Computed values

| formula | symmetry | case | method | theoretical band gap [eV] | lab value |
|---|---|---|---|---|---|
| (110) MoCu surface | P4/mmm | 9.1 Å thick | optB86b-vdW | 0.00 | - |
| Ti₅Ni₃ | Im3̄m | - | r2SCAN+rVV10 | 0.00 | - |
| (100) Ni₆SnTe₂ surface | I4mm | 3.7 Å thick | HSE12s | 0.00 | - |
| As (arsenic) | P3̄m1 | - | HSE06+D3(BJ) | 0.00 | As (Cmce): band gap = 0.29 eV (quoted from a scanning tunnelling study) |
| (110) LiMoOsAl surface | F4̄3m | 8.5 Å thick | HSE06 | 0.00 | - |
| Ga₈Sn | I4/mmm | - | HSE06 | 0.00 | - |
| (010) TiPdSi surface | Pnma | 5.6 Å thick | PBEsol | 0.00 | - |
| (100) Ba₃Pd₂Ga₂ surface | Immm | 6.5 Å thick | HSE06 | 0.00 | - |
| (001) Ti₈Nb surface | I4/mmm | 8.0 Å thick | HSE06 | 0.00 | - |
| BaPtSi₃ | I4mm | - | PBEsol | 0.00 | band gap = 0 eV (BaNiSn3 type, a metal, no gap) |
| (100) InGaAl₂O₆ surface | C2/c | 8.0 Å thick | HSE06 | 3.81 | - |
| Sc3RhCu2 | - | (10-10) film, about 8 Å thick ({211} on the underlying cubic axes), with Ag for the outermost Cu | HSE06 | 0.00 | - |
| WMoS₃Se | C2/m | - | HSE06+D3(BJ) | 1.33 | - |
| (010) Zr₂Ru₃PdSi₃ surface | Amm2 | 21.7 Å thick | LDA | 0.00 | - |
| CsKMgCdSb₂ | Pmm2 | - | HSE06 | 0.86 | - |
| Rh3Ni2CuAl6 | C2/m | (001) surface, 12.4 Å film | HSE06 | 0.00 | - |